{"formula": "beta-Si3N4", "case": "(0001)-oriented surface, 7.2 Å thick layer", "xc": "HSE06@PBE", "ionization potential [eV]": 6.62}
{"formula": "Cd3Zn2S3Se2", "sg": "R3m, #160", "case": "(11-20)-oriented surface, 8.1 Å thick layer", "xc": "LDA", "ionization potential [eV]": 6.15}
{"formula": "CdAs2O6", "sg": "P-31m, #162", "case": "(11-20)-oriented surface, 9.8 Å thick layer", "xc": "GGA-PBEsol", "ionization potential [eV]": 7.65}
{"formula": "GaAl3N4", "sg": "P3m1", "case": "(11-20) surface, 6.3 Å film", "xc": "GGA-PBEsol", "ionization potential [eV]": 5.89}
{"formula": "cubic AlSb", "case": "(110)-oriented surface, 4.4 Å thick layer", "xc": "GGA-PBEsol", "ionization potential [eV]": 5.20, "measured": "ionisation energy 5.22 eV (single crystal, (110) face, 2e+17 carriers per cm³, 300 K, p-type, photoemission threshold)"}
{"formula": "KLaTi2O6", "sg": "I-42m, #121", "case": "(100)-oriented surface, 5.5 Å thick layer", "xc": "r²SCAN+rVV10", "ionization potential [eV]": 5.29}
{"formula": "Janus SnSSe", "case": "2D sheet, 1 monolayer", "xc": "LDA", "remark": "doubtful", "ionization potential [eV]": 6.16}
{"formula": "ferroelectric LiNbO3", "sg": "R3c", "case": "(11-20) surface, 10.3 Å film", "xc": "GGA-PBEsol", "ionization potential [eV]": 6.98}
{"formula": "ordered Sn0.5Ge0.5", "sg": "P3m1, #156", "case": "(11-20)-oriented surface, d_slab = 6.5 Å, hydrogen termination", "xc": "GGA-PBEsol", "ionization potential [eV]": 4.66}
{"formula": "ordered MoS0.5Se1.5", "sg": "C2/m, #12", "case": "2D sheet, 1 monolayer", "xc": "PBE+D3(BJ)", "remark": "doubtful", "ionization potential [eV]": 5.59}
{"formula": "trigonal K2GeF6", "case": "(10-10)-oriented surface, 14.6 Å thick layer", "xc": "GGA-PBEsol", "ionization potential [eV]": 7.36}
{"formula": "Al2O3", "sg": "R3m", "case": "(11-20) surface, 7.5 Å film", "xc": "HSE06@PBE", "ionization potential [eV]": 7.99}
{"formula": "Ga6P3Sb2As", "sg": "C2, #5", "case": "(100)-oriented surface, 18.4 Å thick layer", "xc": "HSE06@PBE", "ionization potential [eV]": 5.18}
{"formula": "ordered Sc0.5Al0.5N", "sg": "P4/mmm, #123", "case": "(110)-oriented surface, 4.3 Å thick layer", "xc": "r²SCAN", "ionization potential [eV]": 3.59}
{"formula": "Hf3ZrS8", "sg": "P2/m", "case": "sheet, 2 layers", "xc": "LDA", "ionization potential [eV]": 6.48}
{"formula": "MnBi2Te4", "case": "neutral Te vacancy (next to 3 Bi) in a sheet, 28-atom cell", "xc": "r²SCAN", "remark": "doubtful", "ionization potential [eV]": 4.64}
{"formula": "brucite MgH2O2", "sg": "P-3m1, #164", "case": "2D sheet, 5 layers thick", "xc": "HSE06@PBE", "ionization potential [eV]": 5.87}
{"formula": "Ga2SeS", "sg": "R3m", "case": "sheet, 1 layer", "xc": "PBE+D3(BJ)", "remark": "doubtful", "ionization potential [eV]": 5.94}
{"formula": "SiGe", "sg": "Pnma", "case": "(001) surface, 10.3 Å film, hydrogen-capped", "xc": "GGA-PBE", "ionization potential [eV]": 4.42}
{"formula": "CuPt-ordered GaP0.5As0.5", "case": "(11-20)-oriented surface, 6.0 Å thick layer", "xc": "LDA", "ionization potential [eV]": 5.36}
{"formula": "ZnSnAsP", "sg": "Cc, #9", "case": "(010)-oriented surface, 12.2 Å thick layer", "xc": "WC", "ionization potential [eV]": 4.94}
{"formula": "wurtzite AlN", "sg": "P6_3mc, #186", "case": "(11-20)-oriented surface, 6.3 Å thick layer", "xc": "GGA-PBEsol", "ionization potential [eV]": 5.90, "measured": "AlN (P63mc): ionisation energy 9.5 eV (air-exposed epitaxial film, unchanged after sputter and anneal, synchrotron ARUPS)"}
{"formula": "cubic GaP", "case": "(110)-oriented surface, 5.8 Å thick layer", "xc": "GGA-PBEsol", "ionization potential [eV]": 5.39, "measured": "ionisation energy 5.95 eV ((110) face)"}
{"formula": "In4P2AsSb", "sg": "Cm, #8", "case": "(010)-oriented surface, 10.9 Å thick layer", "xc": "r²SCAN", "ionization potential [eV]": 5.13}